| formula | space group | measured | functional | compression modulus [GPa] |
|---|---|---|---|---|
| δ1-molybdenum mononitride | - | MoN (P63mc): bulk modulus = 345 GPa (powder, synchrotron X-ray diffraction in a diamond anvil cell) | r2SCAN | 371 |
| Cu2Sc2O5 | Pna21 | - | r2SCAN | 156 |
| Ba5Ga4Te4S7 | Imm2 | - | r2SCAN+rVV10 | 39 |
| CaMg4Ir | Pmma | - | r2SCAN | 45 |